DFT results

1. orthorhombic GdCoB2 (Pnma, orthorhombic): r2SCAN meta-GGA density 8.45 g/cm³, cohesive energy 5.71 eV/atom
2. trigonal MgAu4Sn5(0001) slab (P3m1, trigonal): learned potential, on a structure that it relaxed and DFT didn't adsorption energy of O by a learned potential, which relaxed the structure 0.64 eV
3. cubic perovskite BaCrO3: r2SCAN meta-GGA formation energy -2.6 eV/atom
4. monoclinic Pd7Ag2Hg3Te4 (P2/m, monoclinic): r2SCAN+rVV10 bulk modulus 116 GPa
5. orthorhombic CoMnFe2O6 (Ibca, orthorhombic): r2SCAN+U density 5.23 g/cm³, energy above competing phases 51 meV/atom
6. rhombohedral NaRaSeF (R-3m, rhombohedral): HSE06 hybrid DFT calculated band gap 3.4 eV
7. orthorhombic HfF4 (Pnma, orthorhombic): DFT (PBE) net magnetic moment 0.0 μB/atom
8. Ca2Ir9B6 (P6/mmm): r2SCAN meta-GGA net magnetic moment 0.0 μB/atom
9. tetragonal VCoCuAl4 (P4/mmm, tetragonal): r2SCAN meta-GGA formation energy -0.4 eV/atom
10. orthorhombic WFeSi (Pnma, orthorhombic): r2SCAN meta-GGA largest atomic moment 0.73 μB, magnetisation 0.00 T, size of the spin polarisation at Fermi level 0.0 %, lead of parallel spins over the best other order -35 meV per magnetic atom
11. monoclinic K2BiScTe4 (P2/c, monoclinic): HSE06 hybrid DFT calculated least direct gap 2.37 eV, density 5.01 g/cm³, energy above competing phases 4 meV/atom
12. Co2F7 (P1): r2SCAN+U (remark: the magnetic order is undecided) net magnetic moment 0.6 μB/atom
13. orthorhombic Na3RhF6 (Fddd, orthorhombic): r2SCAN meta-GGA density 3.56 g/cm³, cohesive energy 3.88 eV/atom
14. monoclinic Pb(AsF6)F2 (C2/m, monoclinic): r2SCAN+rVV10 net magnetic moment 0.0 μB/atom
15. Fe8Co3Rh5 (Pm-3m): r2SCAN meta-GGA net magnetic moment 2.3 μB/atom
16. orthorhombic Rb2MoSe4 (Pnma, orthorhombic): HSEsol volume 33 Å³/atom
17. Ba5Tl2Pb (I4/mcm): r2SCAN+rVV10 formation energy -0.5 eV/atom
18. tetragonal RbFeGaAs2 (I-4m2, tetragonal): r2SCAN meta-GGA calculated band gap 0.0 eV
19. cubic Ca3GdSbTe3 (Pm-3m, cubic): r2SCAN meta-GGA (remark: the magnetic order is undecided) net magnetic moment 0.9 μB/atom
20. rhombohedral Li2BeF4 (R-3, rhombohedral): HSE06 hybrid DFT calculated band gap 10.0 eV
21. β1-K2ThF6: HSE06 hybrid DFT calculated band gap 8.9 eV
22. hexagonal Hf2PbB (P63/mmc, hexagonal): r2SCAN meta-GGA formation energy -0.6 eV/atom
23. tetragonal Gd2Sb (I4/mmm, tetragonal): r2SCAN meta-GGA largest atomic moment 7.64 μB, magnetisation 2.14 T, size of the spin polarisation at Fermi level 13 %, lead of parallel spins over the best other order 70 meV per magnetic atom
24. orthorhombic EuScAl2O6 (Pmc21, orthorhombic): r2SCAN meta-GGA bulk modulus 215 GPa
25. hexagonal CuCl (P63, hexagonal): r2SCAN meta-GGA volume 29 Å³/atom; vs expt.: CuCl (P63mc): volume 21.25 Å³/atom (diffraction)
26. orthorhombic CeScO3 (Pnma, orthorhombic), pH: 7: a Pourbaix diagram (r2SCAN, with tabulated energies of ions and oxides) driving force to decompose in water at pH 7 and 1.23 V 0.33 eV per atom, share of its atoms other than O and H that dissolve or leave as gas at pH 7 and 1.23 V 0.0 %, volume of the solids with oxygen that it turns into at pH 7 and 1.23 V, over its own 1.1
27. monoclinic ZnIn2S4 (P21, monoclinic): r2SCAN+rVV10 density 4.10 g/cm³, energy above competing phases 112 meV/atom, cohesive energy 3.48 eV/atom; vs expt.: ZnIn2S4 (layered hexagonal): density 4.38 g/cm³
28. tetragonal LiCoNbO4 (P4122, tetragonal): r2SCAN+U density 4.69 g/cm³, energy above competing phases 39 meV/atom
29. tetragonal ThGaSi (I41md, tetragonal), non-spin-polarized: r2SCAN meta-GGA shear modulus 41 GPa, Young's modulus 109 GPa
30. tetragonal Ba2HfSnO6 (P4/mmm, tetragonal): HSE06 hybrid DFT calculated least direct gap 5.25 eV, calculated band gap with spin-orbit coupling 5.16 eV, density 7.78 g/cm³, energy above competing phases 5 meV/atom
31. tetragonal NpGeTe (I4/mmm, tetragonal): r2SCAN+rVV10 largest atomic moment 3.52 μB, magnetisation 0.00 T, size of the spin polarisation at Fermi level 0.0 %
32. perovskite RbCaH3: DFT (PBE) net magnetic moment 0.0 μB/atom